Computed values

compound & space group & case & method & remark & result & measured \\
\hline
rhombohedral sulfur & - & - & PET-MAD-S 1.6+D3(BJ) (machine-learned potential) & doubtful: it relaxed to a cell whose proportions differ from the given one's by over 8% & cell volume per atom 23.7 Å³ per atom & volume 23.56 Å³/atom (183 K, diffraction) \\
NiCr2TiO6 & R3 & - & rigid-ion Morse (force field) & - & bulk modulus 212 GPa & - \\
Ga1 Mn1 N1 O1 & Pca21, no. 29 & - & MACE-MPA-0 (machine-learned potential) & not the ground state & cell volume per atom 13.0 Å³ per atom & - \\
Co5 Ni4 & I4/mmm, no. 139 & - & OFR2 & - & density of states N(E) averaged over approximately EF ± 0.2 eV 1.009 states/eV per atom; spin polarisation in the vicinity of the Fermi level -69.18 %; largest local spin magnetic moment μ_spin 1.739 Bohr magnetons & - \\
As4 Pt4 Zr3 & I-42m, no. 121 & - & r2SCAN+D3(BJ) & - & cell volume per atom 20.5 Å³ per atom & - \\
C8H18N2Se4 & C2/m & - & rVV10 & - & calculated minimum vertical band gap 1.485 eV & - \\
orthorhombic perovskite ScVO3 & - & +1% strain applied along the [010] axis & r2SCAN & - & magnetic moment 0.40 μ_B/atom & - \\
spinel nickel cobalt sulfide & - & -3% equibiaxial strain in (001), other strain components zero & PBEsol & - & density of states N(E) averaged over approximately EF ± 0.4 eV 0.459 states/eV per atom; strain energy 29.58 meV per atom; mean in-plane stress σ∥ (positive = tensile) -11.95 GPa & - \\
Fe2 Ni1 Pd3 & C2/m, no. 12 & - & r2SCAN & - & density of states N(E) averaged over approximately EF ± 0.2 eV 0.797 states/eV per atom; spin polarisation in the vicinity of the Fermi level -67.55 %; largest local spin magnetic moment μ_spin 3.310 Bohr magnetons & - \\
Ga3 Y2 & Cmcm, no. 63 & - & PBEsol & - & density of states N(E) averaged over approximately EF ± 0.2 eV 0.622 states/eV per atom; Hill-averaged shear modulus GH 53.29 GPa; isotropic Young's modulus in the Voigt–Reuss–Hill (VRH) scheme 129.9 GPa; Poisson's ratio from the Hill-averaged bulk and shear moduli 0.219; longitudinal wave speed cL in a polycrystal 4.973 km s⁻¹; isotropic aggregate VS 2.983 km s⁻¹ & - \\
Nb1 S5 Te3 W3 & P3m1, no. 156 & - & rev-vdW-DF2 & - & density of states N(E) averaged over approximately EF ± 0.4 eV 0.310 states/eV per atom & - \\
ordered GeSe0.5Te0.5 & P4/mmm, no. 123 & - & PET-OMat-S (machine-learned potential) & - & E_form -0.11 eV atom⁻¹ & - \\
Hg3 Mg2 O6 Zn1 & C2/m, no. 12 & - & MACE-MPA-0 (machine-learned potential) & - & Hill-averaged shear modulus GH 27.83 GPa; isotropic Young's modulus in the Voigt–Reuss–Hill (VRH) scheme 75.59 GPa; Poisson's ratio from the Hill-averaged bulk and shear moduli 0.358; longitudinal wave speed cL in a polycrystal 3.976 km s⁻¹; isotropic aggregate VS 1.869 km s⁻¹; Debye characteristic temperature from elastic data 259.3 K & - \\
WZn7 & Fm-3m & - & LDA & - & cell volume per atom 13.5 Å³ per atom & - \\
Bi1 Cs1 F4 & C2, no. 5 & - & PET-MAD-S 1.6 (machine-learned potential) & without LO-TO splitting & top zone-centre optical mode 425 1/cm & - \\
Al3 Co2 Fe3 & R3m, no. 160 & under 3 GPa & PBEsol+DMFT & - & largest persistent d-electron local moment in the paramagnet 2.251 Bohr magnetons; largest equal-time local magnetic moment of any d shell 2.562 Bohr magnetons & - \\
scandium(III) telluride (Sc2Te3) & Fmm2, no. 42 & - & LDA & doubtful: it includes the strain energy of another functional's geometry & E_form -1.22 eV atom⁻¹ & - \\
Co4 Hf1 Sc3 & Pmmm, no. 47 & - & PBEsol & - & distance from hafnium to the furthest atom in its first coordination sphere 2.673 Å & - \\
I6 K2 Ta1 & Fm-3m, no. 225 & - & LDA & - & cell volume per atom 36.5 Å³ per atom & - \\
Co3 Ge1 Te4 & I-42m, no. 121 & - & PET-OMat-S (machine-learned potential) & - & E_form 0.11 eV atom⁻¹ & - \\
cubic BaNbO3 & - & under 2 GPa & LDA & - & density of states N(E) averaged over approximately EF ± 0.2 eV 0.231 states/eV per atom; Hill-averaged shear modulus GH 113.5 GPa; isotropic Young's modulus in the Voigt–Reuss–Hill (VRH) scheme 289.2 GPa; elastic stiffness coefficient c11 417.8 GPa; elastic stiffness coefficient c12 110.4 GPa; elastic stiffness coefficient c44 92.56 GPa & - \\
corundum-type gallium oxide & - & [11-20], [1-100] shear strain component = +4.5% & GFN1-xTB (tight binding) & - & strain energy 3.169 meV per atom; shear stress 2.184 GPa & - \\
Ag2 S1 Se3 Si1 Zn1 & Cm, no. 8 & - & WC & - & effective mass of electrons 0.10 m_0 & - \\
Mg2Ta3O8 & C2/m & - & MS-PBEl & doubtful: it includes the strain energy of another functional's geometry & E_form -2.46 eV atom⁻¹ & - \\
PbTi2RuO6 & Fm-3m & at 8 GPa & LDA & - & magnetic moment 0.40 μ_B/atom & - \\
Ga1 Ge1 Na1 O4 & I-4, no. 82 & - & HSE06 & - & effective mass of electrons 0.41 m_0 & - \\
NiAs-type titanium monotelluride & - & - & GW (G₀W₀@PBEsol) & - & calculated bandgap 0.00 eV & - \\
Br5 Cu1 Li4 & R3m, no. 160 & - & PBEsol & - & cell volume per atom 23.8 Å³ per atom & - \\
Pd7Au & Fm-3m & - & PET-MAD-S 1.6 (machine-learned potential) & - & longitudinal wave speed cL in a polycrystal 4.058 km s⁻¹; isotropic aggregate VS 1.709 km s⁻¹; Debye characteristic temperature from elastic data 231.8 K & - \\
Ba1 Fe1 O6 Rh1 & P312, no. 149 & - & PBEsol & doubtful & isotropic aggregate VS 2.679 km s⁻¹; Debye characteristic temperature from elastic data 373.6 K & - \\
Mo2 Re1 S8 W1 & - & isolated sheet, uniaxial strain of -2% parallel to the shortest primitive vector & PBEsol & - & work function φ 4.11 eV & - \\
NbW2S3Te3 & Cm & +2.4% biaxial strain in the (100) plane, other dimensions held & r2SCAN & - & density of states N(E) averaged over approximately EF ± 0.2 eV 0.334 states/eV per atom & - \\